Computed values

## Hf5Zr2N7 (space group R-3m)
PET-OMat-S (machine-learned potential) results
bulk modulus: 246 GPa

## Hf2Ni2Al (space group P4/mbm)
MACE-MPA-0 (machine-learned potential) results
bulk modulus: 139 GPa

## Al5PAs3Sb (space group Cm)
DFT-PBEsol results
bulk modulus: 70 GPa

## Y3GaO6 (space group R3)
SevenNet-l3i5 (machine-learned potential) results
bulk modulus: 139 GPa

## Sn4S6TeSe (space group R3m)
DFT-PBEsol results
bulk modulus: 39 GPa

## In2Ga2STe3 (space group P3m1)
SevenNet-l3i5+D3(BJ) (machine-learned potential) results
bulk modulus: 29 GPa

## D03 Fe3Co (space group Fm-3m)
MEAM (force field) results
bulk modulus: 196 GPa

## MgHgIn4S8 (space group F-43m)
DFT (r2SCAN) results
bulk modulus: 72 GPa

## V2WTa3C6 (space group P-6)
PET-OMAD-S (machine-learned potential) results
bulk modulus: 271 GPa

## EuPbS2 (space group R-3m)
MACE-MPA-0 (machine-learned potential) results
bulk modulus: 52 GPa

## MgZnIn4S8 (space group F-43m)
DFT-PBE results
bulk modulus: 66 GPa

## HfZrTi2Ge4Si4 (space group C2)
PET-OMAD-S (machine-learned potential) results
bulk modulus: 123 GPa

## zinc-blende SiGe
DFT-PBE results
bulk modulus: 74 GPa

## SrCdSbF (space group P4/nmm)
DFT-PBEsol results
bulk modulus: 48 GPa

## Hg4TeSe3 (space group P-43m)
SevenNet-l3i5 (machine-learned potential) results
bulk modulus: 41 GPa

## rock-salt cadmium oxide
DFT (r2SCAN) results
bulk modulus: 148 GPa
experimental value: bulk modulus = 148 GPa (monteponite, isothermal)

## Ta2MoCo9 (space group R3m)
SevenNet-l3i5 (machine-learned potential) results
bulk modulus: 241 GPa

## Ni4SiGeO8 (space group F-43m)
DFT-PBEsol results
bulk modulus: 214 GPa

## Ba3SrSn4O12 (space group P-42m)
rigid-ion Morse (force field) results
remark: doubtful
bulk modulus: 154 GPa

## Sc2Al3InN6 (space group P1)
MACE-MPA-0 (machine-learned potential) results
bulk modulus: 146 GPa

## diamond cubic Si (space group Fd-3m)
DFT-PBEsol results
bulk modulus: 94 GPa
experimental value: bulk modulus = 98.8 GPa (300 K)

## Sc4AsP3 (space group Pm-3m)
DFT (LDA) results
bulk modulus: 107 GPa

## HfZrN2 (space group P4/mmm)
DFT-PBEsol results
bulk modulus: 281 GPa

## wurtz-stannite Li2CdGeO4
MACE-MPA-0 (machine-learned potential) results
bulk modulus: 79 GPa

## Li2TaSbO6 (space group R-3)
MACE-MPA-0 (machine-learned potential) results
bulk modulus: 136 GPa

## CdZn3O4 (space group Amm2)
DFT-PBEsol results
bulk modulus: 120 GPa

## Hf2Ti2C3N (space group R-3m)
PET-OMat-S (machine-learned potential) results
bulk modulus: 244 GPa

## PtPdNi2Si3Ge (space group Pm)
MACE-MPA-0 (machine-learned potential) results
bulk modulus: 157 GPa

## CdPbSe2 (space group P4/mmm)
optB88-vdW results
bulk modulus: 50 GPa

## Bi3SbO4Br4 (space group I4mm)
PBE+D3(BJ) results
bulk modulus: 40 GPa

## MoSeTe (space group P6_3mc)
rVV10 results
bulk modulus: 45 GPa

## ScAlO3 (scandium aluminate) (space group R-3)
rigid-ion Morse (force field) results
bulk modulus: 238 GPa
experimental value: ScAlO3 (Pnma): bulk modulus = 218 GPa (isothermal equation of state from diffraction to 5.2 GPa)